DFT results

crystal  symmetry  system  theory  mean atomic volume [A^3/atom]  expt.
TiWO5  #107  -  vdW-DF-cx  17.5  -
Zr3SiO8  P2/m  -  rigid-ion Morse (force field)  11.7  -
BN  #216  +2% biaxial strain in the (001) plane  CHGNet 0.3.0 (machine-learned potential)  6.0  unstrained BN (F-43m): volume 5.91 Å³/atom (diffraction)
NaCl-type LaSe  -  -  PBE  28.4  volume 27.65 Å³/atom (diffraction)
In2GaAlP4  Cm  -  r2SCAN  22.9  -
AgIr3Ni2  #156  -  PET-OMat-S (machine-learned potential)  14.0  -
NiHg  #221  -  LAK  16.5  NiHg (P4/mmm): volume 13.99 Å³/atom (diffraction)
ZnGa2Se4  #40  +1% biaxial strain in the (001) plane  PBEsol  23.8  -
ZrO2  #137  +1.6% uniaxial strain along [100]  rigid-ion Morse (force field)  11.1  unstrained ZrO2 (P42/nmc): volume 11.16 Å³/atom (diffraction)
Sc3YIn2Ga3N9  #157  -2% uniaxial strain along [1-100]  PBEsol  11.2  -
ordered Sc0.5Al0.5N  #166  -  r2SCAN  9.8  -
Ag2S  #224  -  PBEsol  25.2  Ag2S (P21/c): volume 17.97 Å³/atom (diffraction)
TiRuNiSi2  #119  -  PET-OMat-S (machine-learned potential)  14.1  -
ordered Ta0.5Nb0.5  #65  -  PBE  18.2  -
VMoSe3Te  #156  -  rev-vdW-DF2  21.5  -
Mn2STe  P-6m2  -  PBE  19.6  -
IrNiSi4  #166  -  r2SCAN+rVV10  14.1  -
ordered Si0.5Ge0.5  #8  -  GFN1-xTB (tight binding)  23.1  -
Ag  Im-3m  -  MACE-MPA-0 (machine-learned potential)  18.3  Ag (Fm-3m): volume 17.06 Å³/atom (diffraction)
γ-Nb4N3  I4/mmm  +1.5% biaxial strain in the (110) plane  PET-OMat-S (machine-learned potential)  12.4  -
ordered TiGe0.25Si1.75  #5  -2.4% uniaxial strain along [010]  PBEsol  13.7  -
Mg2ZnO3  #164  -1.2% biaxial strain in the (0001) plane  rigid-ion Morse (force field)  9.2  -
ordered Zr0.5Ti0.5Si  #26  -  PBEsol  16.0  -
Au2CdSnS4  #121  -  PBEsol  23.6  -